{"compound": "Nb4C3N", "space_group": "Pm-3m", "method": "anisotropic Eliashberg theory in PBEsol", "superconducting critical temperature Tc (anisotropic Migdal–Eliashberg) [K]": 20.0}
{"compound": "Mg2Sc2O", "space_group": "Fd-3m", "method": "anisotropic Eliashberg theory in PBEsol", "superconducting critical temperature Tc (anisotropic Migdal–Eliashberg) [K]": 0.0}
{"compound": "LaSi2", "space_group": "P6/mmm", "method": "anisotropic Eliashberg theory in PBEsol", "superconducting critical temperature Tc (anisotropic Migdal–Eliashberg) [K]": 10.5, "measured": "LaSi2 (tetragonal, I41/amd): superconducting temperature = 2.3 K"}
{"compound": "Zr2Ta3C4O", "space_group": "R-3m", "method": "anisotropic Eliashberg theory in PBEsol", "superconducting critical temperature Tc (anisotropic Migdal–Eliashberg) [K]": 12.6}
{"compound": "Sc2Hf4C7", "space_group": "I4/mmm", "method": "anisotropic Eliashberg theory in PBEsol", "superconducting critical temperature Tc (anisotropic Migdal–Eliashberg) [K]": 0.2}
{"compound": "Th3BiTe2", "space_group": "P-3m1", "method": "anisotropic Eliashberg theory in PBEsol", "superconducting critical temperature Tc (anisotropic Migdal–Eliashberg) [K]": 0.0}
{"compound": "YTe3", "space_group": "Cmcm", "method": "anisotropic Eliashberg theory in PBEsol", "superconducting critical temperature Tc (anisotropic Migdal–Eliashberg) [K]": 0.2}
{"compound": "RhGe", "space_group": "Pnma", "method": "anisotropic Eliashberg theory in PBEsol", "superconducting critical temperature Tc (anisotropic Migdal–Eliashberg) [K]": 2.4, "measured": "superconducting temperature = 0.96 K"}
{"compound": "ZnCa4Si7", "space_group": "P-6m2", "method": "anisotropic Eliashberg theory in PBEsol", "superconducting critical temperature Tc (anisotropic Migdal–Eliashberg) [K]": 6.5}
{"compound": "Pt2YB2C", "space_group": "I4/mmm", "method": "anisotropic Eliashberg theory in PBEsol", "superconducting critical temperature Tc (anisotropic Migdal–Eliashberg) [K]": 16.9, "measured": "superconducting temperature = 10 K (LuNi2B2C type)"}
{"compound": "Nb4Ti", "space_group": "I4/m", "method": "anisotropic Eliashberg theory in PBEsol", "superconducting critical temperature Tc (anisotropic Migdal–Eliashberg) [K]": 18.4}
{"compound": "NbZrCN", "space_group": "P4/nmm", "method": "anisotropic Eliashberg theory in PBEsol", "superconducting critical temperature Tc (anisotropic Migdal–Eliashberg) [K]": 16.9}
{"compound": "TiScLi2B6", "space_group": "P-6m2", "method": "anisotropic Eliashberg theory in PBEsol", "superconducting critical temperature Tc (anisotropic Migdal–Eliashberg) [K]": 21.3}